Simulation summary

As measured, unstrained SiO2 (P3221) has a volume of 12.56 Å³/atom (diffraction). Within AM05, α-quartz silica (+2% uniaxial strain along [0001]) is found to have an atomic volume of 12 Å³ per atom.
WC-type zirconium monosulfide [P-6m2, hexagonal] was studied in MACE-MPA-0 (machine-learned potential), where its modulus of rigidity (Hill average) equals 95.73 GPa, its Hill-averaged Young's modulus equals 246.7 GPa, its c11 equals 297.7 GPa, its c12 equals 134.1 GPa, its c13 equals 145.0 GPa and its c33 equals 306.5 GPa.
When CsI (Pm-3m) at ambient pressure is measured, the band gap is 6.4 eV (host lattice of activated phosphor). CsCl-type cesium iodide [Pm-3m, cubic] (at 4 GPa) was studied in PBE0@PBE, where its calculated energy band gap equals 5.5 eV.
tetragonal SrPbTi2O6 [P4/mmm, tetragonal] was studied in DFT (PBEsol), where its modulus of rigidity (Hill average) equals 107.9 GPa, its Hill-averaged Young's modulus equals 271.8 GPa, its c11 equals 333.7 GPa, its c12 equals 115.2 GPa and its c13 equals 115.9 GPa.
monoclinic ordered PbS0.375Se0.625 [Pm, monoclinic] (-1.6% biaxial strain in the (001) plane) was studied in mBJ (remark: doubtful), where its electron band mass equals 0.22 m_0.
Within DFT (PBEsol), beta-LiPb (-3.6% uniaxial strain along [110], other dimensions held) is found to have an average nearest-neighbor distance of 2.963 angstrom, a shortest bond length from Li to its first coordination sphere of 2.963 angstrom and a maximum distance from Li to its first-shell neighbors of 3.035 angstrom.
Within HSE06@PBE, orthorhombic bromine trifluoride (BrF3) [Cmc2_1, orthorhombic] (+0.5% biaxial strain in the (001) plane) is found to have a calculated energy band gap of 3.8 eV.
CdZnSSe [P3m1] (+2% biaxial strain in the (0001) plane, other dimensions held) was studied in DFT (PBE), where its lowest q = 0 optical phonon frequency ν_opt (minus sign if imaginary) equals 49.34 cm-1.
monoclinic Y6InBN8 [C2/m, monoclinic] was studied in PET-MAD-S 1.6 (machine-learned potential) (remark: without LO-TO splitting), where its highest phonon wavenumber at q = 0 (without LO–TO splitting) equals 1616 cm-1.
trigonal Li13Ge5 [P-3m1, trigonal] (on the lattice of Li13Sn5) was studied in DFT (PBEsol), where its N(E) within ~0.4 eV of E_F equals 0.189 states/eV per atom.
HfZrSiGeO8 [Cm] was studied in MACE-MPA-0 (machine-learned potential), where its heat of formation equals -2.9 eV atom⁻¹.
Within PET-OMat-S (machine-learned potential), 2H-copper aluminum oxide (-1.2% biaxial strain in the (0001) plane) is found to have a lowest q = 0 optical phonon frequency ν_opt (minus sign if imaginary) of 74.00 cm-1.